crystal; space group; case; experiment; functional; result
trigonal Al₂BN₂Sb; P3m1; -; -; r²SCAN+rVV10; "lattice constant a 3.134 Å; lattice constant c 18.78 Å; density 4.461 g/cm³; mean distance to the nearest neighbour 1.901 Å"
tetragonal Pb₃CdSSe₃; P4mm; -; -; r2SCAN; "lattice constant a 4.268 Å; lattice constant c 12.02 Å; density 7.605 g/cm³; mean distance to the nearest neighbour 2.884 Å; shortest distance from Cd to its first shell of neighbours 2.720 Å; longest distance from Cd to its first shell of neighbours 3.019 Å"
tetragonal In₄Ga₃AlAs₈; P4̄m2; [110] axis strained uniaxially by -3%; -; HSE06; "lattice constant a 4.117 Å; lattice constant c 23.89 Å; density 5.315 g/cm³; mean distance to the nearest neighbour 2.510 Å; shortest distance from In to its first shell of neighbours 2.612 Å; longest distance from In to its first shell of neighbours 2.614 Å"
monoclinic ordered Ta₀.₅Nb₀.₅Pd₃; P2₁/m; at 4 GPa; -; r2SCAN; "lattice constant a 4.838 Å; lattice constant b 4.544 Å; lattice constant c 10.95 Å; density 12.59 g/cm³; mean distance to the nearest neighbour 2.733 Å; shortest distance from Ta to its first shell of neighbours 2.729 Å"
MnGe; P213; spins tetrahedral; MnGe (cubic B20 (FeSi type), P213): a = 4.797 Å (single crystal X-ray diffraction); PBEsol; "lattice constant a 4.642 Å; density 8.470 g/cm³; mean distance to the nearest neighbour 2.350 Å"
TiMoTaC3; P3m1; at 8 GPa; -; r2SCAN; "lattice constant a 3.080 Å; lattice constant c 7.531 Å; density 9.683 g/cm³; mean distance to the nearest neighbour 2.169 Å; shortest distance from Ti to its first shell of neighbours 2.145 Å; longest distance from Ti to its first shell of neighbours 2.181 Å"
guanajuatite (Bi₂Se₃); -; -; "a = 11.83, b = 4.09, c = 11.62 Å (diffraction, on the paper's own axes); Bi2Se3 (R-3m): density = 7.27 g/cm³ (solid at its melting point)"; r2SCAN; "lattice constant a 12.35 Å; lattice constant b 4.136 Å; lattice constant c 11.63 Å; density 7.321 g/cm³; mean distance to the nearest neighbour 2.769 Å; shortest distance from Se to its first shell of neighbours 2.714 Å"
orthorhombic Ca₃SiO; Pnma; [100] axis strained uniaxially by -2.25%; Ca3SiO (Pnma): a = 6.666, b = 9.426, c = 6.676 Å (diffraction, on the paper's own axes); HSE06; "lattice constant a 6.505 Å; lattice constant b 9.452 Å; lattice constant c 6.704 Å; density 2.648 g/cm³; mean distance to the nearest neighbour 2.500 Å; shortest distance from Si to its first shell of neighbours 3.098 Å"
orthorhombic La₄NiO₈; Cmmm; -; -; r2SCAN; "lattice constant a 5.304 Å; lattice constant b 12.70 Å; lattice constant c 5.307 Å; density 6.894 g/cm³; mean distance to the nearest neighbour 2.093 Å"
BaSr2O3; Immm; Imm2 order; -; HSE06; "lattice constant a 3.721 Å; lattice constant b 5.293 Å; lattice constant c 11.24 Å; density 5.406 g/cm³; mean distance to the nearest neighbour 2.575 Å"
hexagonal TiCoGe; P6̄2m; -; a = 6.222, c = 3.728 Å (Fe2P type); PBEsol; "lattice constant a 6.088 Å; lattice constant c 3.719 Å; density 7.488 g/cm³; mean distance to the nearest neighbour 2.438 Å"
rhombohedral Au₂Cu₃; R3̄m; -; -; r2SCAN; "lattice constant a 2.801 Å; lattice constant c 31.59 Å; density 13.57 g/cm³; mean distance to the nearest neighbour 2.605 Å; shortest distance from Au to another atom 2.690 Å"
trigonal RhSn₄; P3₁21; -; a = 6.774, c = 8.614 Å (single crystal, single-crystal X-ray diffraction); r2SCAN; "lattice constant a 6.835 Å; lattice constant c 8.653 Å; density 8.221 g/cm³; mean distance to the nearest neighbour 2.763 Å; shortest distance from Sn to its first shell of neighbours 2.730 Å; longest distance from Sn to its first shell of neighbours 3.370 Å"
monoclinic NaLiMgZrSe₄; P2/m; [100] axis strained uniaxially by -1.5%; -; HSE06; "lattice constant a 6.611 Å; lattice constant b 3.909 Å; lattice constant c 7.068 Å; density 4.423 g/cm³; mean distance to the nearest neighbour 2.728 Å; shortest distance from Zr to its first shell of neighbours 2.666 Å"
monoclinic PbC₂O₄; C2/c; -0.8% (010) biaxial strain; -; r²SCAN+rVV10; "lattice constant a 10.38 Å; lattice constant b 5.364 Å; lattice constant c 7.643 Å; density 5.476 g/cm³; mean distance to the nearest neighbour 1.429 Å; shortest distance from O to its first shell of neighbours 1.256 Å"
tetragonal LaAgTiO₄; P4/nmm; at 9 GPa; LaAgTiO4 (P4/nmm) at ambient pressure: a = 3.747, c = 13.275 Å (diffraction); r2SCAN; "lattice constant a 3.666 Å; lattice constant c 13.09 Å; density 6.772 g/cm³; mean distance to the nearest neighbour 2.042 Å"
Cr2TaMoC4; Pmm2; Pmm2 order with 22% unlike pairs; -; r2SCAN; "lattice constant a 2.862 Å; lattice constant b 5.447 Å; lattice constant c 4.959 Å; density 9.214 g/cm³; mean distance to the nearest neighbour 2.091 Å"
stannite-type Cu₂ZnGeS₄; -; -; a = 5.342, c = 10.513 Å (stannite, 300 K), density = 4.354 g/cm³ (stannite, 300 K, X-ray); HSE06; "lattice constant a 5.302 Å; lattice constant c 10.73 Å; density 4.333 g/cm³; mean distance to the nearest neighbour 2.272 Å"
coesite (SiO₂); -; [001] axis strained uniaxially by -2.4%; "SiO2 (C2/c): a = 7.146, b = 12.392, c = 7.178 Å (single crystal, single-crystal X-ray diffraction, on the paper's own axes); unstrained SiO2 (α tridymite, C2/c): density = 2270 kg/m³"; HSE06; "lattice constant a 7.151 Å; lattice constant b 12.49 Å; lattice constant c 7.011 Å; density 2.910 g/cm³; mean distance to the nearest neighbour 1.608 Å; shortest distance from Si to its first shell of neighbours 1.598 Å"
rhombohedral Ta₂V₃W; R3̄m; -1% (112̄0) biaxial strain; -; r2SCAN; "lattice constant a 5.048 Å; lattice constant c 12.38 Å; density 12.61 g/cm³; mean distance to the nearest neighbour 2.665 Å; shortest distance from Ta to its first shell of neighbours 2.949 Å; longest distance from Ta to its first shell of neighbours 3.125 Å"
SrEuAu4Sn4; P4mm; -; -; PBEsol; "lattice constant a 4.609 Å; lattice constant c 11.38 Å; density 10.32 g/cm³; mean distance to the nearest neighbour 2.854 Å"
C40H24S2; P-1; at 3 GPa; C40H24S2 (P-1): a = 7.505, b = 8.63, c = 11.651 Å (single crystal, 200 K, single-crystal X-ray diffraction, on the paper's own axes); rVV10; "lattice constant a 6.919 Å; lattice constant b 8.222 Å; lattice constant c 11.56 Å; density 1.620 g/cm³; mean distance to the nearest neighbour 1.180 Å; shortest distance from C to its first shell of neighbours 1.083 Å"
tetragonal RuPt₃; P4/nmm; at 10 GPa; -; r2SCAN; "lattice constant a 2.710 Å; lattice constant c 15.70 Å; density 19.77 g/cm³; mean distance to the nearest neighbour 2.678 Å; shortest distance from Ru to its first shell of neighbours 2.584 Å; longest distance from Ru to its first shell of neighbours 2.732 Å"
orthorhombic AgHgSI; Pmma; +2.4% (001) biaxial strain; "AgHgSI (Pmma): a = 10.159, b = 4.648, c = 9.849 Å (diffraction, on the paper's own axes); unstrained AgHgSI (high-temperature orthorhombic): density = 6.67 g/cm³ (directly measured density)"; r2SCAN; "lattice constant a 10.54 Å; lattice constant b 4.767 Å; lattice constant c 9.628 Å; density 6.416 g/cm³; mean distance to the nearest neighbour 2.589 Å; shortest distance from S to its first shell of neighbours 2.391 Å"
trigonal BaMoSbO₆; P312; -; -; r2SCAN; "lattice constant a 5.378 Å; lattice constant c 5.625 Å; density 5.316 g/cm³; mean distance to the nearest neighbour 2.054 Å"
monoclinic Al₂B₄As₃PSb₂; Cm; -; -; HSE06; "lattice constant a 19.35 Å; lattice constant b 3.668 Å; lattice constant c 6.351 Å; density 4.653 g/cm³; mean distance to the nearest neighbour 2.169 Å; β of the conventional cell 109.2 °"
W2MoS2Se4; P3m1; -; -; r²SCAN+D3(BJ); "lattice constant a 3.253 Å; lattice constant c 19.83 Å; density 7.711 g/cm³; mean distance to the nearest neighbour 2.487 Å"
TaSn2SSe5; P3m1; -; -; r²SCAN+D3(BJ); "lattice constant a 3.691 Å; lattice constant c 18.51 Å; density 6.428 g/cm³; mean distance to the nearest neighbour 2.641 Å; shortest distance from Sn to its first shell of neighbours 2.585 Å; longest distance from Sn to its first shell of neighbours 2.677 Å"
Cs2RbCrF6; Fm-3m; -; -; HSE06; "lattice constant a 9.248 Å; density 4.345 g/cm³; mean distance to the nearest neighbour 2.272 Å"
tetragonal Ti₄NbCo₅; P4/mmm; at 8 GPa; -; PBEsol; "lattice constant a 2.847 Å; lattice constant c 15.19 Å; density 7.808 g/cm³; mean distance to the nearest neighbour 2.488 Å; shortest distance from Ti to its first shell of neighbours 2.423 Å; longest distance from Ti to its first shell of neighbours 2.978 Å"
antiferrodistortive SrTiO₃; -; -; "a = 5.507, c = 7.796 Å (50 K); SrTiO3 (phase not stated): density = 5110 kg/m³ (single crystal, cubic m3m)"; PBEsol; "lattice constant a 5.496 Å; lattice constant c 7.816 Å; density 5.162 g/cm³; mean distance to the nearest neighbour 2.088 Å; shortest distance from Sr to its first shell of neighbours 2.632 Å; longest distance from Sr to its first shell of neighbours 2.885 Å"
orthorhombic MoCrRuB₂; Pnnm; -; -; PBE; "lattice constant a 7.382 Å; lattice constant b 9.408 Å; lattice constant c 2.998 Å"